Computed values

pyrite-type tin dioxide, +0.5% [111] uniaxial strain by PBEsol (remark: without LO-TO splitting) -> highest Γ-point phonon frequency 629 cm^-1; vs expt.: unstrained SnO2 (rutile, P42/mnm): highest zone-centre phonon 782 cm⁻¹ (single crystal, B2g)
CsSrH2F (P4/mmm), under biaxial strain of +1% in the (001) plane by HSE06 -> theoretical smallest valence-to-conduction band gap at the same k-point 3.799 eV
MgSbO2F (P21/m), +2% [001] uniaxial strain by r²SCAN+rVV10 (remark: without LO-TO splitting) -> highest Γ-point phonon frequency 682 cm^-1
Nb2SiSb3 (P-4m2) by SevenNet-l3i5 (machine-learned potential) -> shear modulus (VRH average) 35.37 GPa, Young's modulus (Voigt–Reuss–Hill average) 98.16 GPa, elastic stiffness c11 169.8 GPa, elastic stiffness c12 161.4 GPa, elastic stiffness c13 94.71 GPa, elastic stiffness c33 272.4 GPa
TiCu2Al (P2/m) by EAM (force field) -> average volume per atom 14.8 Å3/atom; vs expt.: TiCu2Al (Fm-3m): volume 13.66 Å³/atom (diffraction)
ZrNbVN3 (P6322) by r2SCAN -> density of states N(E) averaged over approximately E_F ± 0.4 eV 0.401 states/eV per atom, spin polarisation in the vicinity of the Fermi level -24.03 %, max. atomic spin moment m_s 1.285 μ_B
FrNa2AsSe4 (I-42m) by PBEsol (remark: without LO-TO splitting) -> highest Γ-point phonon frequency 284 cm^-1
Mg3BeSeTe3 (Pmm2) by PBEsol -> shear modulus (VRH average) 16.16 GPa, Young's modulus (Voigt–Reuss–Hill average) 43.16 GPa, Poisson's ratio (Voigt–Reuss–Hill average) 0.335, polycrystalline longitudinal sound velocity 4.056 km/s, transverse sound velocity v_t of the polycrystalline aggregate 2.019 km/s
Ca4LaB3O10 (Cm), at p = 5 GPa by r2SCAN -> theoretical E_g 5.19 eV
LaPdCu2 (R3m) by HSE06 -> min. optical phonon freq. at Γ (imag. as negative) 69.54 cm^-1
Ba2Au3Ga (Pmm2) by MACE-MPA-0 (machine-learned potential) -> average volume per atom 29.4 Å3/atom
CuAgZnSiSTe3 (P1), under biaxial strain of -0.8% in the (001) plane by PBEsol (remark: without LO-TO splitting) -> highest Γ-point phonon frequency 422 cm^-1
full-Heusler MnRh2Sb (Fm-3m) by HSE06 -> E_f -0.72 eV atom⁻¹
ZnRh2In (Fm-3m), on the lattice of LiRh2In by CHGNet 0.3.0 (machine-learned potential) (remark: without LO-TO splitting) -> highest Γ-point phonon frequency 135 cm^-1
In4AlPAs4 (Imm2) by CHGNet 0.3.0 (machine-learned potential) -> min. optical phonon freq. at Γ (imag. as negative) 15.16 cm^-1
ZnO (zinc oxide) (I4cm), -4.5% biaxial (110) strain at constant perpendicular cell length by DD-r²SCANH -> theoretical E_g 3.55 eV; vs expt.: unstrained ZnO (hexagonal): band gap 3.2 eV (300 K, direct)
Cd4ZnS4Se (R3m), under biaxial strain of +2.4% in the (0001) plane by r2SCAN -> strain component in the direction normal to (0001) -1.989 %
K2LaAgI6 (P-3m1) by DSH -> theoretical smallest valence-to-conduction band gap at the same k-point 4.819 eV
Hf4ZrS9Te (P3m1) by rVV10 -> average volume per atom 23.6 Å3/atom
TiPdAl5 (P4/mmm) by PBEsol (remark: without LO-TO splitting) -> highest Γ-point phonon frequency 346 cm^-1
Ti6N (P-31m) by LDA -> min. optical phonon freq. at Γ (imag. as negative) 147.5 cm^-1
Sr3VO4 (P2/c) by HISS -> theoretical E_g 3.90 eV
Sc3CoIn2 (P4/mmm), +1.2% biaxial strain in the (110) plane by PET-OMat-S (machine-learned potential) -> min. optical phonon freq. at Γ (imag. as negative) 69.15 cm^-1
MgSe (magnesium selenide) (P42/mnm), under biaxial strain of +0.8% in the (100) plane by r²SCAN+D3(BJ) -> average volume per atom 26.6 Å3/atom
RbIr2As2 (I4/mmm) by r2SCAN -> average volume per atom 22.7 Å3/atom
Ca2InCuP2 (P-6m2), at the lattice parameters of Ca2AuCuP2 by r2SCAN (remark: without LO-TO splitting) -> highest Γ-point phonon frequency 386 cm^-1
GaNbO4 (gallium niobate) (Cmcm) by LC-ωPBE -> theoretical smallest valence-to-conduction band gap at the same k-point 11.25 eV
TiZrSnS6 (Cm), -0.8% biaxial strain in the (001) plane by rVV10 -> strain-induced change in total energy 0.801 meV/atom, average in-plane stress (σ_xx + σ_yy)/2 (tensile > 0) -0.725 GPa
NaSrP (F-43m) by PET-OMAD-S (machine-learned potential) (remark: without LO-TO splitting) -> highest Γ-point phonon frequency 198 cm^-1
HfIrCu (Cmcm) by r2SCAN -> mass density 14.96 g/cm^3, average nearest-neighbor distance ⟨d_NN⟩ 2.615 Å, lattice constant a 4.193 Å, cell length b 9.087 Å, length of lattice vector c 5.058 Å, average of the 15 shortest interatomic distances from the Hf site 3.027 Å
PdPtNi2Ge2 (P4mm) by PET-OMat-S (machine-learned potential) -> min. optical phonon freq. at Γ (imag. as negative) 83.08 cm^-1
CsK4CuO2Se (P4/mmm), +0.75% uniaxial strain along [001] by HSE06 -> theoretical smallest valence-to-conduction band gap at the same k-point 2.576 eV